GGA-PBEsol run on Hf3Al3C5 (hafnium aluminum carbide) (space group P6_3/mmc, No. 194) finished: lattice constant a = 3.308 Å, lattice constant c = 27.26 Å, density = 8.700 g/cm³, mean distance to the nearest neighbour = 2.121 Å, shortest distance from C to its first shell of neighbours = 1.910 Å, longest distance from C to its first shell of neighbours = 2.336 Å
GGA-PBEsol run on HfTiNbN3 (hafnium titanium niobium nitride) (space group I4mm, No. 107), +0.5% strain applied along the [110] axis finished: lattice constant a = 3.104 Å, lattice constant c = 13.16 Å, density = 9.461 g/cm³, mean distance to the nearest neighbour = 2.124 Å, shortest distance from N to its first shell of neighbours = 2.091 Å, longest distance from N to its first shell of neighbours = 2.328 Å
GGA-PBEsol run on Co-Ni-Cu compound CoNiCu (space group I4mm, No. 107), -1% strain applied along the [110] axis finished: lattice constant a = 2.457 Å, lattice constant c = 10.62 Å, density = 9.386 g/cm³, mean distance to the nearest neighbour = 2.421 Å, shortest distance from Cu to its first shell of neighbours = 2.457 Å, longest distance from Cu to its first shell of neighbours = 2.528 Å
GGA-PBE run on Sr2Co2O5 (space group P4/mmm) finished: lattice constant a = 5.527 Å, lattice constant c = 3.682 Å, density = 5.509 g/cm³, mean distance to the nearest neighbour = 2.021 Å
GGA-PBE run on CuAu-ordered Ga0.5Al0.5N, ε_biax = -2% in the (001) plane finished: lattice constant a = 3.105 Å, lattice constant c = 4.554 Å, density = 4.718 g/cm³, mean distance to the nearest neighbour = 1.910 Å, shortest distance from N to its first shell of neighbours = 1.895 Å, longest distance from N to its first shell of neighbours = 1.956 Å
r²SCAN run on Hf2TiVO8 (space group Cm), -1.5% uniaxial strain along [001] finished: lattice constant a = 12.65 Å, lattice constant b = 3.867 Å, lattice constant c = 6.635 Å, density = 6.208 g/cm³, mean distance to the nearest neighbour = 1.888 Å, shortest distance from O to its first shell of neighbours = 1.666 Å
GGA-PBE run on Pb-Bi compound PbBi (space group C2/m, No. 12), ε_biax = +0.8% in the (001) plane (remark: doubtful) finished: lattice constant a = 16.07 Å
r2SCAN+D3(BJ) run on Bi5SbSe2Te7 (space group P3m1, No. 156), ε_biax = +0.5% in the (0001) plane finished: lattice constant a = 4.339 Å, lattice constant c = 30.64 Å, density = 7.371 g/cm³, mean distance to the nearest neighbour = 3.048 Å, shortest distance from Se to its first shell of neighbours = 2.897 Å, longest distance from Se to its first shell of neighbours = 3.111 Å
GGA-PBEsol run on NaLiTa2O6 (sodium lithium tantalum oxide) (space group R32, No. 155) finished: lattice constant a = 5.356 Å, lattice constant c = 13.62 Å, density = 7.178 g/cm³, mean distance to the nearest neighbour = 2.020 Å
GGA-PBEsol run on PbCdGeS4 (space group I-4, No. 82), ε_biax = +2.4% in the (001) plane finished: lattice constant a = 6.711 Å, lattice constant c = 8.474 Å, density = 4.529 g/cm³, mean distance to the nearest neighbour = 2.365 Å, shortest distance from Cd to its first shell of neighbours = 2.525 Å, longest distance from Cd to its first shell of neighbours = 2.525 Å
GGA-PBEsol run on ordered Hf0.125Zr0.875N (space group C2/m, No. 12), ε_biax = -2.25% in the (001) plane finished: lattice constant a = 10.87 Å, lattice constant b = 6.287 Å, lattice constant c = 5.654 Å, density = 8.429 g/cm³, mean distance to the nearest neighbour = 2.240 Å, shortest distance from Zr to its first shell of neighbours = 2.251 Å
r²SCAN run on FeB-type TiSi (space group Pnma), +1.2% biaxial strain in the (001) plane finished: lattice constant a = 6.588 Å, lattice constant b = 3.677 Å, lattice constant c = 4.963 Å, density = 4.196 g/cm³, mean distance to the nearest neighbour = 2.484 Å, shortest distance from Ti to its first shell of neighbours = 2.563 Å; vs observed: TiSi (Pnma): a = 6.55, b = 3.64, c = 4.99 Å (published cell of synthetic TiSi, on the paper's own axes); unstrained TiSi (Pnma): density 4.21 g/cm³ (X-ray)
GGA-PBE run on Li2TaNbO6 (lithium tantalum niobium oxide) (space group R-3, No. 148), +0.8% strain applied along the [1-100] axis finished: lattice constant a = 5.240 Å, lattice constant c = 13.82 Å, density = 5.843 g/cm³, mean distance to the nearest neighbour = 1.999 Å, shortest distance from Ta to its first shell of neighbours = 1.998 Å, longest distance from Ta to its first shell of neighbours = 2.002 Å
PBE+U run on Cu4MnFe3O8 (copper manganese iron oxide) (space group R-3m, No. 166) finished: lattice constant a = 3.089 Å, lattice constant c = 69.05 Å
GGA-PBE run on Ag2CuSn (space group Pm), -1.6% uniaxial strain along [010] finished: lattice constant a = 6.016 Å, lattice constant b = 4.607 Å, lattice constant c = 10.31 Å, density = 9.252 g/cm³, mean distance to the nearest neighbour = 2.828 Å, shortest distance from Ag to its first shell of neighbours = 2.789 Å
r²SCAN run on TaNbMo2P4 (tantalum niobium molybdenum phosphide) (space group Amm2, No. 38), ε_biax = +3% in the (001) plane finished: lattice constant a = 3.376 Å, lattice constant b = 6.690 Å, lattice constant c = 11.12 Å, density = 7.799 g/cm³, mean distance to the nearest neighbour = 2.506 Å, shortest distance from Nb to its first shell of neighbours = 2.547 Å